Relaxed structures from a DFT study of Au on Ti's site in BaTiO3 (R3m)

They can include metastable forms and reference structures, such as a clean host or a free molecule. Learned potentials proposed many of the starting structures, and made any amorphous part.

A periodic cell (AuBa12O36Ti11, charge -2, net moment 1 μB), relaxed in DD-RSH-CAM:
60
Lattice="-5.6797 6.5584 -4.6628 2.8399 8.198 4.6628 5.6797 6.5584 -4.6628" pbc="T T T"
Ba 0.001 13.126 -9.289
Ba -0.001 9.868 -6.971
O 1.554 12.206 -7.006
O -2.827 9.766 -6.894
O 2.827 9.751 -6.884
Au 0.003 13.099 -5.796
Ba -2.798 11.471 -4.667
O -2.843 6.51 -4.579
O 2.845 6.5 -4.58
O 4.262 9.087 -4.634
Ba 2.804 11.482 -4.649
O -1.409 8.943 -4.515
O 1.42 8.934 -4.524
O 1.511 14.009 -4.478
O 4.216 13.996 -4.521
O 2.827 16.396 -4.512
O 0.01 11.223 -4.311
Ti 5.683 9.824 -3.616
Ti 2.872 14.798 -3.55
Ti -0.001 9.677 -3.509
O 5.669 8.545 -2.416
O 4.136 5.645 -2.349
Ba -2.886 8.182 -2.319
Ba 2.89 8.189 -2.313
O -4.196 10.758 -2.26
Ba 0.006 13.084 -2.332
Ba 5.672 13.118 -2.329
O -1.371 5.764 -2.22
O 1.371 5.764 -2.22
O 0.004 8.155 -2.163
O -1.49 10.62 -2.158
O 4.196 10.767 -2.242
O -2.814 13.1 -2.18
O 2.813 13.103 -2.19
O -1.389 15.595 -2.183
O 1.395 15.61 -2.201
O 4.282 15.594 -2.209
O 1.489 10.623 -2.14
Ti -2.842 11.483 -1.254
Ti 0.005 16.393 -1.262
Ti 0 6.485 -1.224
Ti 2.839 11.499 -1.23
Ti 5.678 16.411 -1.234
O 1.408 2.544 0.037
Ba 0.008 9.844 0.009
Ba 5.671 9.844 -0.033
Ba 2.841 14.71 0.011
O -0.008 5.015 0.064
O 1.46 7.419 0.149
O -1.379 12.301 0.085
O 1.401 12.305 0.119
O 4.28 12.294 0.116
O 7.063 12.289 0.079
O 4.169 7.434 0.194
O 2.854 9.807 0.156
Ti 2.806 8.216 1.12
Ti -0.05 13.142 1.073
Ti 5.731 13.129 1.077
Ba 2.844 11.485 2.313
O 1.391 9.023 2.468

A periodic cell (AuBa12O36Ti11, charge -3), relaxed in DD-RSH-CAM:
60
Lattice="-5.6797 6.5584 -4.6628 2.8399 8.198 4.6628 5.6797 6.5584 -4.6628" pbc="T T T"
Ba 0.001 13.117 -9.29
Ba 0 9.897 -6.972
O 1.692 12.11 -7.033
O -2.873 9.741 -6.905
O 2.87 9.722 -6.906
Au 0.012 13.119 -5.921
Ba -2.79 11.494 -4.676
Ba 2.799 11.509 -4.656
O -2.823 6.522 -4.597
Ba 0.002 6.531 -4.644
O 2.821 6.497 -4.597
O 4.261 9.078 -4.612
O -1.411 8.973 -4.508
O 1.423 8.961 -4.524
O 4.246 14.003 -4.532
O 2.858 16.432 -4.519
O 0.009 11.256 -4.359
O 1.565 14.066 -4.366
Ti 5.676 9.83 -3.594
Ti 0.008 9.726 -3.508
Ti 2.905 14.822 -3.531
O 3.996 5.553 -2.375
O 5.662 8.529 -2.392
Ba 0.009 13.104 -2.37
Ba -2.883 8.168 -2.312
Ba 2.888 8.181 -2.299
O -4.199 10.734 -2.259
O 4.202 10.749 -2.251
Ba 5.672 13.105 -2.328
O -1.344 5.768 -2.232
O 1.345 5.763 -2.229
O 0.007 8.164 -2.176
O -1.481 10.625 -2.184
O 1.475 10.626 -2.171
O -2.852 13.09 -2.152
O 2.849 13.108 -2.18
O 1.411 15.648 -2.174
O 4.289 15.61 -2.187
O -1.41 15.598 -2.142
Ti 0.003 6.502 -1.22
Ti -2.844 11.469 -1.246
Ti 2.846 11.515 -1.212
Ti 0.003 16.399 -1.244
Ti 5.681 16.411 -1.224
Ba 5.664 9.803 -0.018
Ba 0.016 9.85 -0.006
O -1.37 12.296 0.048
O 1.405 2.539 0.067
O -0.012 4.997 0.07
O 1.427 7.41 0.144
O 4.232 12.25 0.088
O 1.443 12.283 0.08
O 7.051 12.261 0.061
O 2.825 9.81 0.151
O 4.113 7.457 0.312
Ti -0.029 13.134 1.044
Ti 2.777 8.226 1.143
Ti 5.713 13.113 1.06
Ba 2.844 11.489 2.32
O 1.391 9.008 2.508

A periodic cell (AuBa12O36Ti11, charge -1), relaxed in DD-RSH-CAM:
60
Lattice="-5.6797 6.5584 -4.6628 2.8399 8.198 4.6628 5.6797 6.5584 -4.6628" pbc="T T T"
Ba -0.003 13.126 -9.259
O 1.784 12.093 -7.09
Ba 0.029 9.88 -7.011
O -2.829 9.833 -6.861
O -1.388 12.293 -6.928
O 0.002 14.758 -6.918
O 1.429 17.223 -6.872
Au 0.015 13.111 -5.774
Ba 2.86 11.474 -4.711
O -1.361 9.036 -4.55
O 1.391 9.028 -4.564
O 4.29 9.05 -4.554
O 0.016 11.434 -4.575
O 1.439 13.962 -4.562
O 4.189 13.974 -4.568
O 2.839 6.509 -4.533
O 2.841 16.35 -4.545
O 1.395 18.842 -4.53
Ti -0.002 9.771 -3.577
Ti 5.682 9.853 -3.583
Ti 2.874 14.783 -3.581
Ba -0.05 13.141 -2.364
Ba 0.013 3.308 -2.337
O -1.252 5.773 -2.254
Ba -2.869 8.161 -2.348
O 0.019 8.213 -2.258
Ba 2.9 8.192 -2.317
O -1.48 10.668 -2.266
O 1.438 10.679 -2.261
Ba 5.641 13.083 -2.316
O 1.375 15.628 -2.257
O 5.742 17.878 -2.252
O 1.433 5.802 -2.181
O 4.218 10.676 -2.215
O 2.83 13.085 -2.25
O 4.266 15.565 -2.24
O -1.414 15.683 -2.15
O -2.925 13.055 -2.148
Ti 0.043 6.57 -1.272
Ti -2.86 11.479 -1.272
Ti 2.755 11.488 -1.272
Ti 0.002 16.4 -1.276
Ti 5.679 16.387 -1.247
Ba 2.857 4.953 0.004
Ba 5.63 9.825 -0.013
Ba -0.037 9.86 -0.038
O -1.348 12.273 0.001
O 1.503 12.277 0.025
O 0.062 14.736 0.008
Ba 2.859 14.734 -0.026
O 1.394 2.518 0.142
O 0 4.893 0.116
O 1.338 7.436 0.129
O 2.759 9.849 0.117
O 4.336 12.33 0.139
O 4.023 7.49 0.382
Ti -0.014 13.139 0.981
Ti 2.68 8.281 1.121
Ti 5.705 13.097 1.079
O 1.376 8.989 2.523

A periodic cell (AuBa12O36Ti11, charge -1), relaxed in HSE06 with forces of up to 0.15 eV/Å left:
60
Lattice="-5.6797 6.5584 -4.6628 2.8399 8.198 4.6628 5.6797 6.5584 -4.6628" pbc="T T T"
Ba 0.001 13.122 -9.285
Ba -0.007 9.867 -6.978
O -2.81 9.797 -6.912
O 2.803 9.774 -6.892
O -1.415 12.294 -6.934
O 1.416 12.292 -6.926
Au -0.001 13.126 -5.774
O 4.257 9.086 -4.67
Ba -2.795 11.462 -4.67
Ba 2.789 11.471 -4.665
O -2.866 6.512 -4.57
O 2.861 6.505 -4.576
O 1.419 8.92 -4.551
O -1.433 13.958 -4.571
O 1.431 13.954 -4.569
O 1.394 18.87 -4.57
O -1.416 8.93 -4.54
O 4.184 13.976 -4.538
O 2.798 16.366 -4.521
O 0.006 11.215 -4.29
Ti 5.681 9.826 -3.658
Ti 2.863 14.784 -3.563
Ti -0.004 9.655 -3.531
O 5.67 8.587 -2.428
Ba 5.679 13.123 -2.351
Ba -2.898 8.191 -2.336
Ba 2.892 8.18 -2.335
O -4.197 10.783 -2.272
O 4.192 10.781 -2.272
Ba -0.003 13.074 -2.331
O -1.404 5.748 -2.234
O 1.392 5.753 -2.243
O -0.003 8.144 -2.168
O -1.49 10.617 -2.151
O -2.791 13.124 -2.213
O 2.784 13.104 -2.212
O -1.382 15.592 -2.227
O 1.38 15.586 -2.231
O 4.271 15.572 -2.245
O 1.488 10.61 -2.143
Ti -0.004 6.47 -1.257
Ti -2.843 11.489 -1.274
Ti 2.841 11.471 -1.276
Ti 0.004 16.393 -1.28
Ti 5.675 16.411 -1.256
Ba 5.684 9.852 -0.05
O 1.411 2.544 0
O -0.009 5.033 0.044
Ba -0.007 9.825 -0.003
Ba 2.835 14.716 -0.015
O 1.493 7.415 0.128
O 2.881 9.808 0.137
O -1.395 12.308 0.113
O 1.357 12.319 0.132
O 4.31 12.32 0.11
Ti 2.82 8.213 1.099
Ti -0.028 13.128 1.064
Ti 5.703 13.116 1.058
Ba 2.845 11.47 2.302
O 1.397 9.026 2.416

A periodic cell (AuBa12O36Ti11, charge -2, net moment 1 μB), relaxed in DD-RSH-CAM with forces of up to 0.13 eV/Å left:
60
Lattice="-5.6797 6.5584 -4.6628 2.8399 8.198 4.6628 5.6797 6.5584 -4.6628" pbc="T T T"
Ba 0.005 13.118 -9.274
O 1.725 12.112 -7.064
Ba 0.013 9.877 -6.993
O -2.842 9.788 -6.874
O 1.457 17.251 -6.887
Au -0.008 13.122 -5.81
Ba -2.823 11.495 -4.661
Ba 2.843 11.483 -4.681
O -2.796 6.524 -4.626
O 2.829 6.508 -4.566
O 4.28 9.066 -4.581
O 1.383 18.83 -4.561
O -1.38 8.999 -4.524
O 1.408 8.994 -4.536
O 0.009 11.329 -4.482
O 1.503 14.018 -4.487
O 4.211 13.984 -4.543
O 2.851 16.386 -4.529
Ti 5.679 9.805 -3.571
Ti 2.865 14.792 -3.565
Ti 0.004 9.764 -3.549
O 4.147 5.658 -2.351
O 5.666 8.365 -2.357
Ba -0.025 13.12 -2.354
Ba 0.014 3.305 -2.333
Ba -2.862 8.164 -2.334
Ba 2.875 8.196 -2.306
Ba 5.649 13.086 -2.315
O -1.3 5.762 -2.238
O 1.395 5.782 -2.192
O 0.012 8.179 -2.206
O -1.48 10.651 -2.227
O 1.456 10.66 -2.213
O 4.208 10.707 -2.221
O 2.834 13.096 -2.215
O 1.392 15.628 -2.221
O 4.281 15.592 -2.206
O 5.726 17.909 -2.247
O -2.893 13.071 -2.143
O -1.409 15.643 -2.144
Ti -2.851 11.474 -1.256
Ti 0.002 16.398 -1.256
Ti 0.023 6.53 -1.231
Ti 2.803 11.507 -1.227
Ti 5.673 16.396 -1.241
Ba 5.64 9.834 -0.011
Ba -0.016 9.853 -0.02
O -1.357 12.281 0.029
Ba 2.853 14.73 0.01
O 1.408 2.524 0.104
O -0.004 4.938 0.099
O 1.378 7.423 0.144
O 2.789 9.826 0.142
O 1.477 12.277 0.055
O 4.29 12.297 0.119
O 4.065 7.471 0.361
Ti -0.02 13.134 1.028
Ti 2.724 8.254 1.141
Ti 5.733 13.125 1.084
O 1.384 9 2.517
